DFT results

Calculations on InB4N5 in I-4m2, tetragonal with PBEsol yield a low-frequency dielectric constant of 11.5. With r²SCAN, we obtain for alpha-SnS in Pnma (-1.5% uniaxial strain along [010]) a volume per atom of 25.6 A^3/atom. In experiments on unstrained SnS (Pnma), the volume is 24.54 Å³/atom (diffraction). Calculations on Au2PdSn in R3m, rhombohedral (on the lattice of Au2CuSn) with r²SCAN yield a mean nearest-neighbor separation of 2.661 angstrom and an average Pd-site bond length (7 nearest neighbors) of 2.673 angstrom. Calculations on In2AlGaB2N6 in P1, triclinic (at 1.5 GPa) with r²SCAN yield a lowest optical-branch frequency at the BZ center (negative for an imaginary mode) of 118.3 cm⁻¹, a mean high-frequency relative permittivity of 5.391 and a n_∞ (orientational average) of 2.322. Calculations on LaSc2In in P4/mmm with r²SCAN yield a lowest optical-branch frequency at the BZ center (negative for an imaginary mode) of 85.65 cm⁻¹. Calculations on ZnBiTe in Pmn2_1, orthorhombic with r2SCAN+rVV10 yield a theoretical band-gap energy of 0.00 eV. With PBEsol, we obtain for Y6Al2C in Fm-3m, cubic an isotropic shear modulus μ (Hill approximation) of 45.42 GPa, a modulus of elasticity (Hill average) of 109.8 GPa, an elastic stiffness coefficient c11 of 116.0 GPa, an elastic stiffness coefficient c12 of 36.21 GPa, an elastic stiffness coefficient c44 of 49.53 GPa and a VRH Poisson's ratio of 0.209. With HSE06, we obtain for Ba4Ca3ScSb4 in I-42m, tetragonal a formation energy from the elements of -0.89 eV atom⁻¹. Calculations on KNaSnPbBr6 in R3, rhombohedral with r²SCAN yield a volume per atom of 35.8 A^3/atom. With LDA, we obtain for CdZnAl4O8 in F-43m, cubic a theoretical band-gap energy of 3.24 eV. With PBEsol+U, we obtain for zircon-type BTaO4 a theoretical band-gap energy of 3.40 eV. Calculations on MnNiPdS6 in P312, trigonal with rVV10 (remark: not the ground state; doubtful: it relaxed to a cell whose proportions differ from the given one's by over 8%) yield a volume per atom of 17.6 A^3/atom. Calculations on Sc2InTe in R3m, rhombohedral (on the lattice of Sc2InSe) with PBEsol (remark: doubtful) yield a mean magnitude of the group velocity on the Fermi surface of 3.013 10⁵ m/s. With r²SCAN, we obtain for rock-salt chromium monocarbide (-1.6% biaxial strain in the (110) plane) a magnetization M of 0.93 Bohr magnetons per atom. With PBEsol+DMFT, we obtain for V3Cr2 in Fmmm, orthorhombic a largest long-lived d-shell local moment in the paramagnetic state of 0.252 μB, an instantaneous d-shell moment (maximum over sites) of 1.960 μB and a quasiparticle mass renormalization of 1.271. Calculations on LiBiOSe in P4/nmm, tetragonal (-1.5% biaxial strain in the (001) plane) with SevenNet-l3i5+D3(BJ) (machine-learned potential) yield a strain energy E_s of 3.602 meV per atom and an average in-plane normal stress (+ tensile, − compressive) of -2.231 GPa.